DFT results

* MgNi3C (Pm-3m): optB88-vdW cell length a 3.816 Å; vs experiment: a = 3.812 Å (powder)
* CdSiP2 chalcopyrite: hybrid DFT (HSE06) c33 111 GPa, c44 58.2 GPa, c66 55.0 GPa
* Ag2Nb(S2)(P2S6) (Pnma): DFT (PBEsol) ΔE_f -0.4 eV per atom
* BaZnF4 (Cmc21): r2SCAN+D4, Reuss's bound, as under hydrostatic pressure bulk elastic modulus 58 GPa
* ScNi2 (Fd-3m): PBE0 Sc spin moment 0.00 μB, Ni spin moment 0.00 μB
* PbCl2-type BaI2: LAK computed min. direct gap 3.93 eV
* RbCuZrSe3 (Cmcm): BEEF-vdW ΔE_f -1.1 eV per atom
* CuFeSe2 (P-42m): r2SCAN0 average volume per atom 23 Å^3/atom; vs experiment: CuFeSe2 (P-42c): volume = 21.12 Å³/atom (diffraction)
* half-Heusler MnNiSb (F-43m): vdW-DF-cx cell length a 5.840 Å; vs experiment: a = 5.915 Å (MgAgAs type)
* AlB2-type TbB2: BEEF-vdW cell length a 3.301 Å, cell parameter along the c axis 3.906 Å; vs experiment: a = 3.296, c = 3.889 Å (diffraction)
* Zn2MoO4(SeO3) (P21), with r2SCAN cell and atomic positions: B3LYP (remark: it relaxed far from the starting structure) computed electronic band gap 5.6 eV
* inyoite (CaB3O3(OH)5·4H2O): r2SCAN+D4 bulk elastic modulus 33 GPa
* paraelectric SbSI (Pnma): r2SCAN-L ΔE_f -0.4 eV per atom; vs experiment: SbSI (phase not stated): formation enthalpy = -25.4 kcal/mol (vapour pressure measurement)
* AlB2-type MgB2 (P6/mmm): BEEF-vdW ΔE_f -0.1 eV per atom; vs experiment: formation enthalpy = -55.66 kJ/mol (calorimetry)
* spinel FeCr2S4 (Fd-3m): r2SCANh magnetic moment per atom 0.3 μB per atom; vs experiment: saturation moment per atom = 0.2686 μB (normal spinel, single crystal, 4.2 K, SQUID magnetometry)
* Ta4AlC3 (P63/mmc): HSE06+D3 (remark: the same as without the splitting, since it is a metal in HSE06+D3) highest zone-center phonon frequency with LO-TO splitting 763 cm^-1
* brucite Mg(OH)2: LDA, Reuss's bound, as under hydrostatic pressure bulk elastic modulus 69 GPa; vs experiment: bulk modulus = 46 GPa (Brillouin scattering)
* tetragonal TiBe12: r2SCAN+rVV10 average volume per atom 9 Å^3/atom
* Ag (Fm-3m): r2SCANh isotropic shear modulus 28.1 GPa, orientation-averaged Young's modulus 77.1 GPa, Poisson's ratio (polycrystalline average) 0.371, c11 119 GPa, c12 90.5 GPa, c13 90.5 GPa; vs experiment: shear modulus = 28 GPa (single crystal), Young's modulus = 79 GPa (fcc), Poisson's ratio = 0.37 (fcc), C11 = 129.8 GPa (fcc, single crystal, 100 K), C12 = 93.7 GPa (single crystal, 300 K, adiabatic)
* chalcopyrite MgSiP2 (I-42d), with r2SCAN cell and atomic positions: hybrid DFT (HSE06) computed electronic band gap 2.0 eV; vs experiment: band gap = 2.34 eV (chalcopyrite, UV-vis-NIR transmittance)
* δ-NbNi3: MS2 cell length a 4.196 Å, unit cell dimension b 5.048 Å, cell parameter along the c axis 4.506 Å; vs experiment: a = 4.26, b = 5.116, c = 4.565 Å (diffraction, on the paper's own axes)
* Ba2CoWO6 (Fm-3m): hybrid DFT (HSE06) computed electronic band gap 3.0 eV; vs experiment: optical gap = 2.32 eV (powder, surface photovoltage at room temperature)
* PbTaSe2 (P-6m2): DFT (r2SCAN) P-wave velocity 3.25 km/s, transverse speed of sound 1.61 km/s, Debye temperature 167 K; vs experiment: Debye temperature = 144 K (single crystal, calorimetric, low-temperature heat capacity)
* HgCl2 (Pnma), lattice parameters and atomic positions from r2SCAN+rVV10: B3LYP (remark: it relaxed far from the starting structure) computed electronic band gap 4.4 eV; vs experiment: band gap = 4.4 eV
* pyrite-type SiAs2 (Pa-3), with r2SCAN cell and atomic positions: LAK computed electronic band gap 0.0 eV
* Gd3Ga5O12 garnet: DFT (PBE) Gd spin moment 6.83 μB
* sulvanite Cu3NbSe4 (P-43m): hybrid DFT (HSE06) computed min. direct gap 2.79 eV; vs experiment: smallest direct gap = 2.45 eV (powder, optical absorption)
* alpha-MoSi2: r2SCAN+D3 c33 563 GPa, c44 222 GPa, c66 215 GPa; vs experiment: C33 = 514.5 GPa, C44 = 207 GPa (C11b, single crystal, 0 K values), C66 = 193.6 GPa
* rock-salt LiBr (Fm-3m): revPBE+D3 (remark: without LO-TO splitting) top zone-centre optical mode 206 cm^-1; vs experiment: LiBr (Fm-3m): highest zone-centre phonon = 170 cm⁻¹ (film, far-infrared transmission)
* NaV2O5 (Pmmn): r2SCAN0 cell length a 3.573 Å, unit cell dimension b 11.160 Å, cell parameter along the c axis 4.797 Å; vs experiment: a = 11.316, b = 3.611, c = 4.797 Å (alpha' high-temperature orthorhombic, 300 K, X-ray diffraction, on the paper's own axes)
* rocksalt KBr (Fm-3m): r2SCANh static ε_r 5; vs experiment: static permittivity = 4.88 (300 K)
* stibnite Sb2S3 (Pnma): OFR2 ΔE_f -0.3 eV per atom; vs experiment: formation enthalpy = -151.4 kJ/mol (stibnite, 298.15 K)